Simulation summary

compound; symmetry; case; experiment; method; remark; volume per atom [Å^3/atom]
Ag2CdGeSSe3; Amm2; -; -; PBEsol; -; 24.8
orthorhombic Ir1 Mo3 Pt1 Ru1; Amm2; under uniaxial strain of -1.2% in the [001] direction; -; PBEsol; -; 14.5
monoclinic Li2 Ni1 O4 Pb1; P2/m; -; -; HSE06; -; 10.3
NaCl-type SnSe; -; +0.75% (111) biaxial strain; unstrained SnSe (Fm-3m): volume 27.27 Å³/atom (diffraction); revM06; -; 27.5
orthorhombic Co1 Nb2 Ni3; Cmmm; -; -; r2SCAN; -; 12.7
Ti3VRh4; I4/mmm; -; -; r2SCAN; doubtful; 14.5
cubic Al1 Te1; Fm-3m; -; -; PBEsol; -; 24.2
HfPd8; I4/mmm; +2% uniaxial strain along [001]; -; r2SCAN+SOC; -; 15.4
tetragonal Ga1 Ti2 Zn1; P4/mmm; +1.2% (001) biaxial strain; -; rSCAN; -; 15.4
tetragonal Mo5 Ta1 W2; P4/mmm; -; -; MS1; -; 15.8
cubic Co1 Ta7; Pm-3; +0.75% (001) biaxial strain; -; EAM (force field); -; 17.9
cubic Ga3 Mn1 Sr1; Pm-3m; -; -; PBEsol; -; 20.0